Calculated properties

With MACE-MPA-0+D3(BJ) (machine-learned potential), we obtain for Sn2SeS3 in P-3m1 a mean atomic volume of 22.9 A^3/atom.
With HSE06 hybrid DFT, we obtain for GeSb2Te4 in R3m a computed energy band gap of 0.36 eV.
When bulk Au (Fm-3m) is measured, the band gap is 0 eV (a metal, no gap). Calculations on a (111)-oriented Au surface (14.1 Å film) with PBE+D3 yield a computed energy band gap of 0.00 eV.
With PBE+D3, we obtain for Te incorporated on the P sublattice (Te_{P}) in cubic AlP (1 in 16) (remark: doubtful: it includes the strain energy of another functional's geometry) a substitution energy of 1.42 eV.
Experimentally, LaNbO4 (C2/c) has an optical gap of 4.35 eV (from a fit that allows for excitons, at an unstated temperature, by diffuse reflectance, on a powder). Calculations on LaNbO4 in I41/a with r2SCAN meta-GGA yield a computed energy band gap of 4.65 eV.
Calculations on a (111) film of Ni3Ga (about 8 Å thick, with Al for the outermost Ga) with RPBE yield a vacuum work function of 4.46 eV.
Calculations on a 2D form of SnPtSe2S2 with r2SCAN meta-GGA yield an E_vac − E_CBM of 4.80 eV.
As measured, bulk InTe (tetragonal TlSe-type, I4/mcm) has a band gap of 0.4 eV (77 K, scanning tunnelling spectroscopy). With HSEsol, we obtain for a (100)-oriented TlSe-type InTe surface (4.3 Å film) a computed energy band gap of 1.12 eV.
With DFT (PBE), we obtain for a neutral P-site vacancy (V_{P}) (site 1 of 2) in ordered NbAs0.25P0.75 in C2 (32-atom cell) a density of electronic states g(E) within roughly 0.4 eV on either side of the Fermi level of 0.409 states/eV per atom.
In the lab, bulk SiO2 (P42/mnm) shows an optical gap of 8.75 eV (single crystal, 290 K, optical absorption threshold). Calculations on a (110)-oriented rutile-type SiO2 surface (14.8 Å film) with HSE06@PBE yield a computed min. direct gap of 5.913 eV.
Calculations on a slab cut parallel to the (11-20) plane of GaAlSbBi (about 9 Å thick (on the ordered crystal's own axes), with As for the outermost Bi) with PBE+D3(BJ) yield an E_vac − E_CBM of 4.02 eV.
With PBE0@PBE, we obtain for a (100)-oriented ordered Ga0.8Al0.2P surface in Imm2 (3.9 Å film) an E_vac − E_CBM of 3.12 eV.
With DFT (PBEsol), we obtain for TiNbGeSi3 in C2 an a of 4.828 Å, a length of lattice vector b of 8.335 Å, a c-axis length of 4.954 Å, a crystallographic density Dx of 5.677 g cm⁻³, an avg. NN distance rNN of 2.560 Å and an angle between the a and c axes of the conventional cell of 119.1 deg.
Calculations on WHfS4 in Imma with DFT (PBEsol) yield a crystallographic density Dx of 7.080 g cm⁻³, an avg. NN distance rNN of 2.437 Å, an a of 6.591 Å, a length of lattice vector b of 7.200 Å, a c-axis length of 9.700 Å and an average distance from Hf to its 6 nearest neighbors of 2.512 Å.
Calculations on AlInGaAs3 in P1 with DFT (PBEsol) yield a crystallographic density Dx of 4.939 g cm⁻³, an avg. NN distance rNN of 2.479 Å, an a of 7.100 Å, a length of lattice vector b of 7.105 Å, a c-axis length of 7.112 Å and an average distance from In to its 4 nearest neighbors of 2.623 Å.
With PBE+D3(BJ), we obtain for a 2D form of HfSeTe in P3m1 (1 layer) a formation enthalpy of -0.95 eV atom⁻¹.
With PET-OMat-S (machine-learned potential), we obtain for Ga incorporated on the Ge sublattice (Ga_{Ge}) in ordered CoGe0.25Si0.75 in R3 (1 in 4) a substitution energy of -0.30 eV.
With DFT (PBEsol), we obtain for a (11-20)-oriented CoCu surface in P-6m2 (4.9 Å film) an avg. NN distance rNN of 2.351 Å, a slab thickness between the outermost nuclei of 3.645 Å and a minimum nearest-neighbour distance of 2.302 Å.
Calculations on a neutral Te-site vacancy (V_{Te}) (next to 2 Hf and 1 Ti) in a sheet of ordered Hf0.5Ti0.5Te2 (36-atom cell, from the pure elements) with SevenNet-0 (machine-learned potential) yield a formation enthalpy of 1.58 eV.
Calculations on a (001)-oriented CoCu2 surface in I4/mmm (22.5 Å film) with DFT (PBE) yield a density of electronic states g(E) within roughly 0.2 eV on either side of the Fermi level of 0.848 states/eV per atom, a DOS spin polarization near EF of -61.45 % and a largest local spin magnetic moment μ_spin of 1.674 μ_B.
With DFT (PBEsol), we obtain for LiAg3 in P63/mmc (under +3% of biaxial strain in the (0001) plane) an a of 5.802 Å and a c-axis length of 4.539 Å.
With DFT-LDA, we obtain for Fe2CoNi in Pmmm a total magnetic moment per atom of 1.69 μB/atom.
Calculations on GaAl2As2Sb in P3m1 with PET-OMat-S+D3(BJ) (machine-learned potential) (remark: without LO-TO splitting) yield an ω_max(Γ) of 368 1/cm.
With DFT (PBE), we obtain for the (11-20) surface of LiGaSe2 in R3m (16.2 Å film) an E_vac − E_CBM of 4.79 eV.
With rev-vdW-DF2, we obtain for a 2D form of PbSnO2 in P21/m (2 layers) an energy of cleavage of 0.38 J m-2.
Calculations on MgCdZn2Si2O8 in C2 with DFT (PBEsol) (remark: doubtful) yield a hole effective mass mh* harmonically averaged over directions of 2.805 m_0.
Calculations on the (001) surface of ZnSb2O6 in P42/mnm (14.0 Å film) with PBE+D3(BJ) yield an ionization potential of 6.90 eV.
With DFT (PBE), we obtain for the neutral H interstitial (H_{i}) in LaB6 in Pm-3m (28-atom cell, La-rich) a formation enthalpy of 1.40 eV.
Calculations on a neutral Mg vacancy in MgHgI4 in P21/m (24-atom cell, from the pure elements) with PET-OMat-S+D3(BJ) (machine-learned potential) yield a formation enthalpy of 3.96 eV.
With DFT (PBE), we obtain for a (100)-oriented rutile VO2 surface (9.2 Å film) a density of electronic states g(E) within roughly 0.2 eV on either side of the Fermi level of 0.406 states/eV per atom, a DOS spin polarization near EF of 97.94 % and a largest local spin magnetic moment μ_spin of 1.376 μ_B.
With LAK, we obtain for a neutral La-site vacancy (V_{La}) in LaFeSi in P4/nmm (24-atom cell, from the pure elements) (remark: doubtful: it includes the strain energy of another functional's geometry) a formation enthalpy of 2.73 eV.
Calculations on Ge incorporated on the P sublattice (Ge_{P}) (next to 1 Al and 3 Ga) in ordered Ga0.5Al0.5P in R3m (1 in 14) with DFT (PBEsol) yield a substitution energy of 1.91 eV.